MgZn3O4 (space group Pc)
functional: r²SCAN
calculated bandgap energy: 1.85 eV
measured: MgZn3O4 (alloy, P63mc): band gap 3.83 eV (film, optical absorption)